DFT results

Compound; Space group; System; measured; Functional; Remark; Result
IrMo4Al5; P4/mmm; -; -; PET-OMat-S (machine-learned potential); -; formation energy -0.2 eV/atom
RhSn4; P3121; -; -; PBEsol+DMFT; -; calculated band gap 0.0 eV
BaTa7O9; P4/mmm; -; -; PBEsol; without LO-TO splitting; highest zone-center phonon 582 cm-1
BaCu3O4; Cmmm; uniaxial [100] strain of -1.5%; -; PBEsol; doubtful; "largest spin moment on one atom 0.177 μB; energy relative to the unstrained cell 2.114 meV/atom"
YRu3AlSn; P6_3/mmc; (0001) biaxial strain, ε = +1.2%; -; HSE06; -; calculated band gap 0.0 eV
Sr3Al2Ge2; Immm; -; -; r2SCAN; -; "lattice constant a 4.234 Å; lattice constant b 4.871 Å; lattice constant c 19.23 Å; density 3.870 g/cm³; mean distance to the nearest neighbour 2.905 Å; shortest distance from Sr to its first shell of neighbours 3.329 Å"
SiO2; P6_322; -; SiO2 (P42/mnm): optical gap = 8.75 eV (single crystal, 290 K, optical absorption threshold); MVS; -; calculated smallest direct gap 6.769 eV
In4AuSb5; R-3m; -; -; PET-MAD-S 1.6 (machine-learned potential); -; formation energy 0.0 eV/atom
CO2; Pbcn; under an applied pressure of 3 GPa; -; r2SCAN0; -; calculated band gap 9.6 eV
SrPdPb3; I4mm; constrained to the SrPdSn3 lattice; -; r2SCAN+rVV10+SOC; -; calculated band gap 0.0 eV
RbCl3; R-3m; -; -; PET-OMAD-S (machine-learned potential); without LO-TO splitting; highest zone-center phonon 269 cm-1
Mo2Ir3Zn; P4/mmm; -; -; vdW-DF-cx; doubtful: it includes the strain energy of another functional's geometry; formation energy -0.3 eV/atom